Calculated properties

When Ba2SrInO (P4/mmm) is calculated with WC, the N(E) within ~0.2 eV of EF is 0.721 states/eV per atom.
We ran rev-vdW-DF2 on SnGe2SSe5 (Cm) and found that its cell volume per atom is 23.7 Å³ per atom.
When CrVO4-type PVO4 (Cmcm) (spins up-up-down-down) is calculated with optPBE-vdW, the largest local spin magnetic moment μ_spin is 1.846 μB and the energy relative to the ferromagnetically initialized solution is -16.75 meV per V atom. Experiment gives PVO4 (Cmcm) an ordered moment of 0.8 μB (for V, at 2 K, by neutron diffraction, on a powder).
We ran PBEsol on CdCoAl4O8 (F-43m) and found that its largest local spin magnetic moment μ_spin is 2.445 μB, its Poisson's ratio (Hill) is 0.327, its polycrystalline longitudinal sound velocity is 7.826 km/s, its vt (polycrystal) is 3.965 km/s and its Debye temperature from elastic constants is 614.2 K.
We ran PET-MAD-S 1.6+D3(BJ) (machine-learned potential) on Hf3PtS8 (P-3m1) and found that its C44 is 10.97 GPa and its Poisson's ratio (Hill) is 0.229.
When Sr3IrC3P2N (Pm) is calculated with HSE06, the theoretical lowest direct bandgap is 0.938 eV and the harmonic mean of the directional hole effective masses is 0.592 mₑ.
We ran HSE06 on Mg3Sc2O6 (R3m) and found that its E_form is -3.12 eV per atom.
When Hg2Cd4S3Se3 (P3m1) is calculated with Stillinger-Weber (force field), the cell volume per atom is 26.3 Å³ per atom.
We ran r2SCAN on Mg2SO4 (P2/c) (remark: doubtful: it includes the strain energy of another functional's geometry) and found that its E_form is -1.68 eV per atom.
When C5N4 (R3c) (at p = 3 GPa) is calculated with HSE06+D3 (remark: doubtful), the harmonic mean of the directional hole effective masses is 2.389 mₑ.
When Ti4InP3 (P63/mmc) is calculated with r2SCAN, the C33 is 188.0 GPa, the C44 is 96.08 GPa, the Poisson's ratio (Hill) is 0.247, the polycrystalline longitudinal sound velocity is 6.610 km/s, the vt (polycrystal) is 3.832 km/s and the Debye temperature from elastic constants is 493.8 K.
We ran PBEsol+DMFT on RuPtAgAl (F-43m) and found that its maximum dynamically screened moment of a d shell in the paramagnetic state is 0.498 μB, its max. d-shell μ_inst is 1.570 μB and its quasiparticle mass enhancement is 1.324.
When Co8Pt3 (C2/m) is calculated with SevenNet-0 (machine-learned potential), the bulk modulus is 182 GPa.
We ran HSE06 on FeC6Ge2N6 (P-3) (remark: doubtful: the cell's symmetry or starting geometry may have kept it from a lower structure) and found that its theoretical lowest direct bandgap is 5.332 eV.
We ran r2SCAN on Sn5S2SeTe2 (R-3m) (-0.8% biaxial strain in the (0001) plane) and found that its unit cell dimension a is 4.270 Å, its unit-cell parameter c is 52.78 Å, its density is 5.930 g/cm³, its average distance from each atom to its closest neighbor is 2.996 Å, its distance from tin to the closest atom in its first coordination shell is 2.928 Å and its maximum first-shell Sn–neighbour separation r_max is 3.144 Å.
We ran GAM on Pt2Pd3Ni3 (Pmmm) and found that its magnetic moment per atom is 0.55 μB/atom.
When Y2MnNi4P3 (P-4m2) is calculated with r2SCAN, the E_form is -0.98 eV per atom.
We ran vdW-DF-cx on ZrTiSe4 (P2/m) (-3% (001) biaxial strain) and found that its N(E) within ~0.2 eV of EF is 0.221 states/eV per atom.
When NbMoRuCo (F-43m) (under uniaxial strain of +2.4% in the [111] direction, other dimensions fixed) is calculated with PBEsol, the orbital moment m_orb of the most strongly magnetic element is 0.065 μB, the ΔE vs. the undeformed cell is 6.484 meV/atom and the applied uniaxial stress (σ > 0 for tension) is 5.540 GPa.
When GaAl3P3As (P3m1) is calculated with HSE06, the Debye temperature from elastic constants is 476.7 K.
We ran MACE-MPA-0 (machine-learned potential) on BaIrRhO6 (P312) and found that its cell volume per atom is 15.8 Å³ per atom.
We ran RS-DDH on BaGa2B2O7 (Cmcm) and found that its theoretical lowest direct bandgap is 7.314 eV.
When Fe5Ge7 (I4mm) is calculated with MS-PBEl, the magnetic moment per atom is 0.54 μB/atom.
We ran LDA on Pt2NiAgCo8 (P2/m) and found that its magnetic moment per atom is 1.19 μB/atom.